Formula & Symmetry & Theory & Remark & Result \\
\hline
Ca₂(PF₆)₂ClF & P1̄ & PBEsol ΔSCF, scaled to measurement & - & first 4f-to-5d absorption energy E_abs of Ce(III) 4.36 eV; photon energy of Ce(III) 5d-4f luminescence 4.22 eV \\
Tl₂Zn₃O₄ & C2/c & r²SCAN+rVV10 & - & mean atomic volume 15.1 Å³ per atom \\
polar Dion–Jacobson phase CsNdNb₂O₇ & - & r2SCAN meta-GGA & - & average surface energy of the equilibrium crystal shape 0.54 J/m²; Wulff area fraction of the main facet family 60 %; elongation ratio of the Wulff shape 1.08 \\
ThCoP & Pnma & r2SCAN meta-GGA & - & net magnetic moment μ 0.00 Bohr magnetons per atom \\
Pt₂In₅ & Cmcm & GGA-PBE & - & E_f -0.38 eV atom⁻¹ \\
CdI2-type magnesium diiodide & P3̄m1 & a fit to the RPA's screening (on r²SCAN's bands) & - & inverse range of the dielectric screening 1.18 Å⁻¹ \\
Sb in a dilute Cu–Sb alloy at 300 °C and +1.5 GPa & - & PBEsol barriers and modes in the five-frequency model & positive pressure is hydrostatic tension & log10 solute diff. coeff. (cm2/s) -16.47 \\
C15 LaRu₂ & - & r2SCAN meta-GGA & - & E_f -0.10 eV atom⁻¹ \\
TlBiO₂ & P2/c & r2SCAN meta-GGA & - & clamped-ion permittivity ε_∞ computed with the r2SCAN functional 6.03 \\
Ra₅Cl₂F₈ & I4/mmm & r2SCAN meta-GGA & - & mean atomic volume 23.3 Å³ per atom \\
ZnTe, doped with 10^17.5 cm⁻³ As, grown at 500 °C with anion share 0 & - & our DFT code (r²SCAN) & in holes, at the solubility limit & base-10 logarithm of the doping limit per cm³ 19.61 \\
Pd₄Se & Cmcm & r2SCAN meta-GGA & - & E_f -0.13 eV atom⁻¹ \\
SiC: 4H-SiC with 1 N and 1 H added, structure 670eb2 & - & our DFT code (PBEsol) & - & energy relative to the initial configuration -2.41 eV \\
LaCI & C2/m & r²SCAN+rVV10 & - & E_f -1.10 eV atom⁻¹ \\
CdTe (dopant: Li, doping density: 10^18.3/cm³, growth: 1000 °C at anion share 0.3) & - & our DFT code (r²SCAN) & - & log10 p (cm^-3) 18.18; log10 of the compensating charge density in cm⁻³ 16.95; log10 of the solubility limit in cm⁻³ 21.39; solute supersaturation Δμ -0.753 eV \\
CrOCl & Pmmn & r²SCAN+rVV10 & - & E_exf (no vdW term) 2.3 meV/Å^2 \\
ZnMo₃S₄ & P1 & r²SCAN+rVV10 & - & mean atomic volume 17.5 Å³ per atom \\
NbIO₆ & P2₁/c & r²SCAN+rVV10 & - & E_f -1.38 eV atom⁻¹ \\
MgZnSnO₄ & Imma & r2SCAN meta-GGA & - & net magnetic moment μ 0.00 Bohr magnetons per atom \\
KCu4Sb2 & R-3m & r2SCAN meta-GGA & - & density 6.17 g/cm3; cohesive energy (E_coh) 3.24 eV atom⁻¹; DOS at E_F 0.241 per eV per atom \\
Si: the Si(001) surface with 1 B, 1 P and 1 H added, and 1 Si removed, structure 25a201 & - & our DFT code (PBEsol) & - & energy relative to the initial configuration -1.32 eV \\
SrHgO2 & R-3m & HSE06 hybrid DFT & - & calculated E_g^dir 4.23 eV \\
LaBi3O4I4 & Amm2 & vdW-DF3-opt2 & - & net magnetic moment μ 0.00 Bohr magnetons per atom \\
gallium-doped Ge–50% Si alloy grown at 450 °C with a dopant concentration of 10^18.7 cm⁻³ & - & VASP (PBEsol with hybrid band edges) & - & log10 p (cm^-3) 18.70; acceptor transition level relative to the VBM 0.0256 eV; solute supersaturation Δμ -0.142 eV \\